Calculated properties

PBEsol gives CaPdAg4 intermetallic (F-43m) (remark: without LO-TO splitting) a highest-frequency Γ mode without LO–TO splitting of 269 cm-1.
PET-OMat-S (machine-learned potential) gives TaW2MoSi8 (tantalum tungsten molybdenum silicide) (Pmmm) an enthalpy of formation of -0.4 eV atom⁻¹.
r2SCANh predicts that MgLuNO (P4/mmm) has a calculated electronic band gap of 2.1 eV.
HSE06+D3 predicts that Sn3ZnO4 (tin zinc oxide) (Amm2) (biaxially strained by -1% in the (001) plane) has a calculated electronic band gap of 1.2 eV.
PBEsol predicts that Sc4PdPt3Zn2 (Cm) has an enthalpy of formation of -0.9 eV atom⁻¹.
r2SCAN gives NaAgCdSnO4 (I-4) a D_calc of 5.506 g/cm^3, an average nearest-neighbour interatomic distance of 2.081 angstrom, a unit cell dimension a of 4.923 angstrom, a c-axis lattice parameter of 10.60 angstrom and an average Sn-site bond length (4 nearest neighbors) of 1.966 angstrom.
PBEsol gives PbCd2SSe2 (P3m1) (remark: without LO-TO splitting) a highest-frequency Γ mode without LO–TO splitting of 214 cm-1.
HLE17 gives Ba2ZrSnN4 (barium zirconium tin nitride) (I-4) a mh* (harmonic average over directions) of 1.169 m0.
AM05 gives ruthenium dioxide (RuO2) (P42/mnm) (ε_[100] = +0.5%, uniaxial) a DOS within ~0.2 eV of EF of 0.588 states/eV per atom, a total energy per atom referenced to zero strain of 0.048 meV per atom and a tension-positive uniaxial stress of 0.411 GPa.
r2SCAN+D3(BJ) predicts that GeO2 (Ibam) has a total (electronic + ionic) dielectric constant of 6. In the lab, GeO2 (P42/mnm) shows a static permittivity of 14.5 (single crystal, in the basal plane, infrared reflectance).
PBEsol gives MgCd2HgTe4 (magnesium cadmium mercury telluride) (Pm) (at 6 gigapascals) a volume per atom of 30 Å³ per atom.
PBEsol predicts that BaSr3SSe3 (Pmmm) (remark: doubtful) has an electron band mass of 0.39 m0.
vdW-DF3-opt1 gives NbVO5 (niobium vanadium oxide) (Pmn21) (biaxially strained by +1.6% in the (001) plane) a total energy per atom referenced to zero strain of 3.435 meV per atom and an average in-plane stress (σxx + σyy)/2 (tensile > 0) of 2.710 GPa.
r2SCAN predicts that Zr2Cu4ZnAl intermetallic (P-3m1) (constrained to the Zr2Ni4ZnAl lattice) has a DOS within ~0.2 eV of EF of 0.440 states/eV per atom.
r2SCAN+SOC gives LaScGa2 (P4/mmm) (+1% uniaxial strain along [001]) a volume per atom of 23 Å³ per atom.
PBEsol predicts that B2 ScAl has a Poisson's ratio (Hill) of 0.268.